DFT results

## cubic lanthanum titanium cobalt sulfide (La₂TiCoS₆) (space group Fm3̄m)
DFT (PBE) results
remark: doubtful
density of states within about 0.2 eV of the Fermi energy: 0.256 states/eV per atom
spin polarization around the Fermi energy: 35.81 %
maximum spin magnetic moment on a single atom: 0.558 μB

## AgGaSeS (space group I212121), -3% biaxial strain in the (001) plane, other dimensions held
PBE0@PBE results
computed lowest direct band-gap energy E_dir: 2.715 eV
experimental value: AgGaSeS (alloy, I-42d): band gap = 2.33 eV (nanostructure, UV-vis absorption edge extrapolation)

## monoclinic Pt₂S₂SeTe (space group Cm), -3% uniaxial deformation along [010], cell otherwise fixed
PBE+D3(BJ) results
density of states within about 0.4 eV of the Fermi energy: 0.257 states/eV per atom
E(ε) − E(0): 11.09 meV per atom
σ_uniaxial (tensile > 0): -6.060 GPa

## AgTl4 (space group Im-3m), at 2 GPa
PW91 results
remark: doubtful
density of states within about 0.2 eV of the Fermi energy: 0.438 states/eV per atom

## tetragonal PtNi₃Ge₂Si₂ (space group P4mm), -1% equibiaxial strain in (001)
DFT (PBE) results
mean atomic volume: 13.2 Å^3/atom

## orthorhombic intermetallic Mn₂Fe₃Ni₇ (space group Fmmm)
r2SCAN meta-GGA results
net spin moment: 1.70 μ_B/atom

## epsilon-AuSn₂, +0.75% equibiaxial strain in (001)
PET-MAD-S 1.6 (machine-learned potential) results
E(ε) − E(0): 0.592 meV per atom
⟨σ∥⟩ (tension positive): 0.517 GPa

## TiN (space group Fm-3m), on the lattice of HfN
r2SCAN meta-GGA results
density of states within about 0.2 eV of the Fermi energy: 0.505 states/eV per atom
average Fermi velocity: 6.241 10⁵ m/s

## PtCu5 (space group C2/m), +0.5% uniaxial strain along [001]
PET-OMAD-S (machine-learned potential) results
mean atomic volume: 12.1 Å^3/atom

## β-Si₃N₄, relaxed from P63/m
DFT (PBEsol) results
mean atomic volume: 10.5 Å^3/atom
experimental value: volume = 10.42 Å³/atom (diffraction)

## cubic copper silver chloride (CuAg₃Cl₄) (space group P4̄3m)
DFT (PBE) results
computed bandgap energy: 0.48 eV

## Au3Zn3SnGe (space group Pm)
DFT (PBEsol) results
mean atomic volume: 17.7 Å^3/atom

## hexagonal intermetallic LaZn₂ (space group P6/mmm), at 1 GPa
DFT (PBEsol) results
mean atomic volume: 21.1 Å^3/atom
experimental value: LaZn2 (Imma) at ambient pressure: volume = 23.00 Å³/atom (diffraction)

## α-quartz-type GaAsO₄, under biaxial strain of +1.6% in the (101̄0) plane, other dimensions fixed
DFT (PBEsol) results
mean nearest-neighbor separation: 1.730 Å
minimum distance from O to its nearest neighbors: 1.707 Å
longest O–neighbour distance in the first coordination sphere: 1.845 Å

## tetragonal cesium lithium cobalt fluoride (CsLiCoF₄) (space group P4/mmm)
DFT (PBE) results
mean atomic volume: 17.0 Å^3/atom

## tetragonal silver aluminum indium telluride (Ag₂AlInTe₄) (space group I4̄)
PET-OMat-S (machine-learned potential) results
mean atomic volume: 33.2 Å^3/atom

## monoclinic intermetallic WMo₅ (space group P2/m)
DFT (PBEsol) results
density of states within about 0.2 eV of the Fermi energy: 0.549 states/eV per atom

## trigonal GaAlNAs (space group P3m1), -1% equibiaxial strain in (0001)
PET-OMAD-S (machine-learned potential) results
mean atomic volume: 15.9 Å^3/atom

## Sb4SeTe5 (space group P1)
DFT-LDA results
heat of formation: -0.13 eV atom⁻¹

## orthorhombic HfSi₃C₂Ge₂ (space group Amm2)
PET-OMat-S (machine-learned potential) results
remark: without LO-TO splitting
highest phonon wavenumber at q = 0 (without LO–TO splitting): 769 cm^-1

## polar orthorhombic HfO₂ (space group Pca2₁)
DFT (PBE) results
remark: doubtful: it includes the strain energy of another functional's geometry
heat of formation: -3.59 eV atom⁻¹
experimental value: HfO2 (phase not stated): formation enthalpy = -271.1 kcal/mol (298 K)

## monoclinic tungsten manganese cobalt phosphide (W₃MnCo₄P₄) (space group Pm), -1.6% equibiaxial strain in (010)
DFT (PBEsol) results
density of states within about 0.4 eV of the Fermi energy: 0.723 states/eV per atom
spin polarization around the Fermi energy: 4.42 %
maximum spin magnetic moment on a single atom: 1.968 μB
E(ε) − E(0): 6.242 meV per atom

## orthorhombic scandium lead niobium oxide (ScPb₂NbO₆) (space group Pmm2), +1.5% uniaxial deformation along [010], cell otherwise fixed
DFT (PBEsol) results
E(ε) − E(0): 1.983 meV per atom
σ_uniaxial (tensile > 0): 3.243 GPa

## cubic thallium bromide (TlBr) (space group F4̄3m), using the TlCl cell parameters
DFT (PBE) results
directionally averaged hole effective mass (harmonic mean): 1.228 m₀
experimental value: unstrained TlBr (cubic, Pm-3m): hole mass = 0.7 m_e (polaron)